DFT results

Crystal & Symmetry & Case & observed & Theory & Volume per atom [Å³ per atom] \\
\hline
MnAl6 & Cmcm & -2.4% uniaxial strain along [010] & - & DFT-r2SCAN & 14.8 \\
PbHg$_{4}$S$_{5}$ & I4/mmm, no. 139 & at p = 0.5 GPa & - & GAM & 24.3 \\
D019 V$_{3}$Sn & - & (0001) biaxial strain, ε = -1.5% & unstrained V3Sn (P63/mmc): volume = 15.99 Å³/atom (diffraction) & PET-MAD-S 1.6 (machine-learned potential) & 15.1 \\
In$_{2}$SnGeGa$_{2}$S$_{6}$ & Amm2, no. 38 & - & - & DFT-PBEsol & 20.4 \\
Ru$_{7}$RhNi$_{2}$ & P3m1, no. 156 & - & - & PET-OMat-S (machine-learned potential) & 13.3 \\
CsCl-type PbSe & - & at p = 4 GPa & PbSe (Fm-3m) at ambient pressure: volume = 28.45 Å³/atom (120 K, diffraction) & DFT-r2SCAN & 25.0 \\
Ca$_{3}$Ga$_{2}$O$_{6}$ & R-3c, no. 167 & - & - & DFT-HSE06 & 13.9 \\
Y3AgPd2Si2Ge & Amm2 & +3% uniaxial strain along [100] & - & SevenNet-0 (machine-learned potential) & 19.7 \\
NbMo$_{3}$ & Immm, no. 71 & - & - & DFT-HSE06 & 15.9 \\
RuCoAg$_{2}$Al$_{6}$ & P3m1, no. 156 & - & - & SevenNet-l3i5 (machine-learned potential) & 16.1 \\
ScRhPb & Pnma & - & - & DFT-r2SCAN & 20.4 \\
Zr$_{3}$O & R32, no. 155 & - & Zr3O (R-3c): volume = 17.83 Å³/atom (diffraction) & MACE-MPA-0 (machine-learned potential) & 18.4 \\